First-principles data

DFT (PBE) run on B1 ZnO, under biaxial strain of -0.5% in the (001) plane finished: mean atomic volume = 10.0 A^3/atom [measured: unstrained ZnO (P63mc): volume = 11.80 Å³/atom (diffraction)]
SevenNet-l3i5 (machine-learned potential) run on Zn₂Mg₂SSe₃ (Pm, No. 6) finished: mean atomic volume = 24.4 A^3/atom
Buckingham (force field) run on rutile TiO₂, under biaxial strain of +0.5% in the (001) plane finished: mean atomic volume = 10.2 A^3/atom [measured: unstrained TiO2 (P42/mnm): volume = 10.41 Å³/atom (diffraction)]
PBE+D3(BJ) run on cadmium zinc telluride (CdZnTe₂) (P3m1, No. 156), under biaxial strain of +1.5% in the (0001) plane finished: mean atomic volume = 31.7 A^3/atom
PET-OMat-S (machine-learned potential) run on HfSnO₂S (P4/mmm, No. 123) finished: mean atomic volume = 17.4 A^3/atom
PBE+D3(BJ) run on AlBP₂ (P-6m2, No. 187) finished: mean atomic volume = 16.6 A^3/atom
DFT (PBE) run on SnHf₂SiO₈ (Cmm2, No. 35), under biaxial strain of -1.5% in the (010) plane finished: mean atomic volume = 11.2 A^3/atom
PET-OMAD-S (machine-learned potential) run on IrCoSi2 (P21), -1.2% uniaxial strain along [001] finished: mean atomic volume = 11.9 A^3/atom
DFT (PBEsol) run on titanium tin oxide (Ti₂SnO₆) (C222, No. 21) finished: mean atomic volume = 20.9 A^3/atom
PET-OMat-S (machine-learned potential) run on magnesium zinc oxide (MgZnO₂) (P-4m2, No. 115), under biaxial strain of +1.5% in the (001) plane finished: mean atomic volume = 12.4 A^3/atom
PET-OMat-S (machine-learned potential) run on Ru₄GeSi₃ (R3, No. 146), under biaxial strain of +1.5% in the (11-20) plane finished: mean atomic volume = 13.9 A^3/atom
bond-order (force field) run on ZnTe (P6422), +1.5% biaxial strain in the (0001) plane (remark: doubtful: it relaxed to a cell whose proportions differ from the given one's by over 8%) finished: mean atomic volume = 25.0 A^3/atom [measured: unstrained ZnTe (F-43m): volume = 28.08 Å³/atom (diffraction)]